Compound, Space group, Case, Method, Remark, Maximum local spin moment [μ_B], experiment
L10 iron palladium, "P4/mmm, no. 123", "collinear AFM, moments changing sign from one (110) plane to the next", r2SCAN+rVV10, -, 3.114, "FePd (P4/mmm): ordered moment = 3.01 μB (for Fe, extrapolated from room temperature to 0 K, by neutron diffraction)"
RuBaO2S, "P4/mmm, no. 123", -, DFT-PBEsol, doubtful, 1.113, -
TaTiPb2O6, "P4/mmm, no. 123", +1% [100] uniaxial strain, DFT-PBE, doubtful, 0.145, -
Mn3CoCuO6, "R-3c, no. 167", -, PBE+U, -, 4.530, -
Fe4LuB3O10, "Cm, no. 8", -, PBE+U, -, 3.760, -
Ba2TiRuO6, P4/mmm, -1.5% biaxial strain in the (001) plane, WC, doubtful, 0.000, -
Ti2SrB2O7, "R32, no. 155", same cell size and shape as SrAl2B2O7, DFT-r2SCAN, -, 0.899, -
AlRuBi2O6, "Fm-3m, no. 225", at p = 8 GPa, DFT (LDA), doubtful, 0.001, -
LiReSbBi, "I4/mmm, no. 139", -, DFT-PBEsol, doubtful, 0.147, -
Na2CaCo2F8, R-3m, -, PBE+U, -, 2.750, -
IrGdGe, "Pnma, no. 62", -, PBE+U, -, 6.910, -
MnGaSr2O5F, "Pmmm, no. 47", -, DFT-HSE06, not the ground state, 2.529, -
MnTiSr2O6, "P4/mmm, no. 123", -, DFT (LDA), not the ground state, 2.500, -
Ni2CuAs, P-3c1, -, DFT-PBE, -, 0.000, -
Zn5CuO6, "Cm, no. 8", -, DFT-HSE06, -, 0.786, -
Fe2Mn2N, "Cmmm, no. 65", -, DFT-PBEsol, -, 1.875, -
chromium(III) tantalate, "I41md, no. 109", (110)-plane biaxial strain: +2.4%, vdW-DF-C09, -, 2.704, -
ZnCuO2, "P-4m2, no. 115", -, DFT-HSE06, -, 0.639, -
K2NiF4-type MnSr2O4, -, -, DFT-PBEsol, -, 2.530, "ordered moment = 2.42 μB (K2NiF4 type, for Mn, along c, neutron diffraction)"
HfMnCsF7, "Cmcm, no. 63", -, DFT-r2SCAN, -, 4.650, -
Mn3Li2Na4O6, "C2/c, no. 15", -, DFT-r2SCAN, -, 4.380, -
ordered CrI0.5Br2.5, -, "nanosheet, isotropic in-plane strain of -2%", DFT-PBE, -, 2.883, -
MoCo2Ge3, "Pmc21, no. 26", -, DFT-PBE, -, 0.410, -
RbIn2CrF10, Pmma, -, DFT-r2SCAN, -, 2.870, -
Ni3CoK4F12, "Im-3m, no. 229", -, DFT-r2SCAN, -, 2.740, -
Mn5Cu2Si4O14, "P-1, no. 2", -, PBE+U, -, 4.610, -
Mo3TaS5Se3, "P3m1, no. 156", -, r2SCAN+D3(BJ), doubtful, 0.441, -
MgMnZnN3, Cc, spins alternating (001) planes, DFT-r2SCAN, -, 1.670, -
K2NiGaAs2, Cmce, -, DFT-PBE, -, 0.000, -
Sn2FeNaO6, "C2/c, no. 15", (001)-plane biaxial strain: +1.6%, optB88-vdW, not the ground state, 4.022, -
rhodochrosite (MnCO3), R-3c, -1% biaxial strain in the (10-10) plane, DFT-PBE, -, 4.812, "unstrained MnCO3 (calcite, R-3c): ordered moment = 5 μB (for Mn)"
copper(II) metavanadate, "P-1, no. 2", (010)-plane biaxial strain: -0.75%, DFT-PBE, -, 0.672, "unstrained CuV2O6 (triclinic, P-1): ordered moment = 0.72 μB (for Cu, 0 K, powder neutron diffraction with NMR extrapolation)"